First-principles data

compound	symmetry	case	theory	remark	formation energy [eV/atom]	measured
Ag4CaGe2S8Sr	P222	-	PET-OMat-S (machine-learned potential)	-	-0.7	-
Al6Co4Cu4IrPt	Fmm2	-	PET-OMat-S (machine-learned potential)	-	-0.4	-
CrRh2	P-62m	-	r²SCAN	-	0.0	-
Sr2AlGeP	P21/m	-	HSE	-	-0.8	-
Ba2Sr4N3H3	C2/m	-	r²SCAN	-	-0.7	-
LaNiP2Sc	P6_3mc	-	HSE	doubtful: it includes the strain energy of another functional's geometry	-1.5	-
HfBiTe	R-3m	sheet, 1 layer	mBEEF	doubtful: it includes the strain energy of another functional's geometry	-0.4	-
Cd4Se5Zn	I-4	-	LDA	doubtful: it includes the strain energy of another functional's geometry	-0.5	-
InSbSe3	Cmc21	-	LDA	doubtful: it includes the strain energy of another functional's geometry	-0.4	-
IrPdSi2	Pmc2_1	-	BEEF-vdW	doubtful: it includes the strain energy of another functional's geometry	-0.6	-
Nb3Ta2Zr	P4/mmm	-	PET-OMAD-S (machine-learned potential)	-	0.0	-
La6PtSe5	C2/m	-	PET-OMat-S (machine-learned potential)	-	-1.9	-
NbSe8TiW2	P-6m2	-	r2SCAN+rVV10	-	-0.8	-
CsMnInCl6	P312	-	PET-OMat-S (machine-learned potential)	-	-1.5	-
rock-salt strontium sulphide	-	-	rVV10	doubtful: it includes the strain energy of another functional's geometry	-2.3	formation enthalpy = -473 kJ/mol (298 K, thermochemical tables)
Hg2Be3Se3Te2	Cm	-	r²SCAN	-	-0.5	-
barytocalcite BaC2CaO6	-	-	BEEF-vdW	doubtful: it includes the strain energy of another functional's geometry	-2.4	-
W2Pt3Pd	Pmm2	-	vdW-DF2	doubtful: it includes the strain energy of another functional's geometry	-0.1	-
SiSn	I2_13	-	LDA	doubtful: it includes the strain energy of another functional's geometry	0.3	-
Tl2CS3 (thallium(I) trithiocarbonate)	C2/c	-	GGA-PBEsol	-	-0.1	Tl2CS3 (phase not stated): formation enthalpy = -87.9 kJ/mol (298 K)
Au3Rh4Y6Zn3	Amm2	-	GGA-PBEsol	-	-0.7	-
Al2BFe6	P-62m	-	MACE-MPA-0 (machine-learned potential)	-	-0.2	-
Al2GeMgN4	I-42m	-	PET-OMat-S (machine-learned potential)	-	-1.0	-
GaInTe3	Cc	-	SCAN+rVV10	doubtful: it includes the strain energy of another functional's geometry	-0.3	-